[EAM (force field)] Co3Fe4Ni (Pmm2): lowest optical phonon at the zone centre (negative if imaginary) = 74.69 cm⁻¹
[DFT (PBEsol)] PdNiSi (P-62m), +4.5% uniaxial strain along [0001], other dimensions held: density of states within about 0.2 eV of the Fermi level = 0.273 states/eV per atom, uniaxial stress, positive in tension = 9.621 GPa
[WC] cubic GeO3Ti (remark: without LO-TO splitting): highest zone-center phonon = 578 cm-1
[r2SCAN+rVV10] TaMoRhCo (Pmmm), at 7.5 GPa: density of states within about 0.2 eV of the Fermi level = 0.775 states/eV per atom, mean Fermi velocity = 5.246 10⁵ m/s
[r2SCAN meta-GGA] As7GeZr4 (Pm), keeping the Zr4GeSb7 lattice: mean distance to the nearest neighbour = 2.874 Å, mean distance from the As site to its first shell of neighbours = 3.049 Å
[SevenNet-0 (machine-learned potential)] Hg2SSe (P3m1), -1% biaxial strain parallel to (0001): volume = 28.6 Å³/atom
[DFT (PBEsol)] Cu2PdSn (P-6m2): formation energy = 0.08 eV/atom
[r2SCAN+rVV10] NbSSe3W (P3m1), -1% biaxial strain parallel to (0001): density of states within about 0.2 eV of the Fermi level = 0.465 states/eV per atom
[SevenNet-0 (machine-learned potential)] body-centered cubic rubidium (remark: doubtful: the result may have an error that comes from the set-up or the analysis): elastic constant C11 = 0.00 GPa, elastic constant C12 = 0.00 GPa, elastic constant C44 = 0.00 GPa [lab value: C11 = 3 GPa (bcc, 298 K), C12 = 2.5 GPa (cubic, single crystal, 170 K), C44 = 1.71 GPa (cubic, single crystal, 170 K)]
[DFT (PBEsol)] PbSi3C2Ge2 (P3m1): volume = 17.4 Å³/atom
[MACE-MPA-0 (machine-learned potential)] B2 HfPd: longitudinal speed of sound in a polycrystal = 3.758 km/s, transverse speed of sound in a polycrystal = 1.608 km/s, elastic Debye temperature = 204.9 K
[MACE-MPA-0 (machine-learned potential)] CuMnO12Ti2Y4 (P-1), -3% biaxial strain parallel to (001): energy relative to the unstrained cell = 16.97 meV/atom, mean in-plane stress, positive in tension = -6.744 GPa
[r2SCAN meta-GGA] C2HfTi (R-3m), -2.25% biaxial strain parallel to (0001) (remark: doubtful): energy relative to the unstrained cell = 21.33 meV/atom
[r2SCAN meta-GGA] CGaTi2 MAX phase: density of states within about 0.2 eV of the Fermi level = 0.320 states/eV per atom
[rev-vdW-DF2] Ge2SbScTe5 (P3m1), under biaxial strain of +2.4% in the (0001) plane, other dimensions fixed: mean distance to the nearest neighbour = 2.967 Å, shortest distance from Ge to its first shell of neighbours = 2.952 Å, longest distance from Ge to its first shell of neighbours = 3.138 Å
[LDA+U] O4TaTi (Cmmm), at 7.5 GPa: magnetic moment = 0.09 μB/atom
[r2SCANh] InGaAs2 (P3m1): theoretical band gap = 0.78 eV [lab value: Ga0.5In0.5As (alloy, F-43m): band gap = 0.81 eV]
[rev-vdW-DF2] MgPb3O4 (I4mm): theoretical smallest direct gap = 2.237 eV
[LAK] O8Ru2TaV (Cmm2): theoretical band gap = 0.00 eV
[HSE06 hybrid DFT] PbMgS2 (I4/mcm): theoretical band gap = 0.45 eV
[rVV10] Cl2MoP2W (P-6m2): lattice constant a = 3.105 Å, lattice constant c = 13.29 Å, density = 6.173 g/cm³, mean distance to the nearest neighbour = 2.534 Å
[DFT (PBE)] NaLiNbO2 (P3m1), at 10 GPa: volume = 11.4 Å³/atom
[DFT (PBE)] yttrium niobate (P-4m2) (remark: doubtful): electron effective mass = 0.63 m_e
[DFT (PBEsol)] B2 thorium monoarsenide (remark: without LO-TO splitting): highest zone-center phonon = 147 cm-1
[r2SCAN meta-GGA] PbS2Zn (P3m1) (remark: doubtful: it includes the strain energy of another functional's geometry): formation energy = -0.67 eV/atom
[r2SCAN meta-GGA] SiS2-type beryllium iodide, uniaxially strained by -0.8% along [001]: theoretical smallest direct gap = 4.439 eV
[RPBE] VSiCSn, sheet (remark: not the ground state): magnetic moment = 0.97 μB/atom
[DFT (PBEsol)] Ga4In2S3Se3, two-dimensional crystal, ε = +6% along the shortest lattice translation, zero transverse strain (remark: doubtful): ionization potential = 5.88 eV
[AM05] C2VW (Pmm2) (remark: doubtful: it includes the strain energy of another functional's geometry): formation energy = -0.16 eV/atom
[DFT (PBEsol)] GeO4Si (P-42_1m): theoretical band gap = 2.59 eV
[MACE-MPA-0 (machine-learned potential)] LuNbC2 (R-3m): elastic constant C44 = 149.2 GPa
[DFT (PBE)] sodium oxide (Pnma): volume = 13.7 Å³/atom [lab value: Na2O (Fm-3m): volume = 14.25 Å³/atom (diffraction)]